At the r2SCAN level, NaClO4 (Pnma, No. 62) shows a volume of 12.8 Å³/atom. Experiment gives NaClO4 (Cmcm) a volume of 13.58 Å³/atom (diffraction).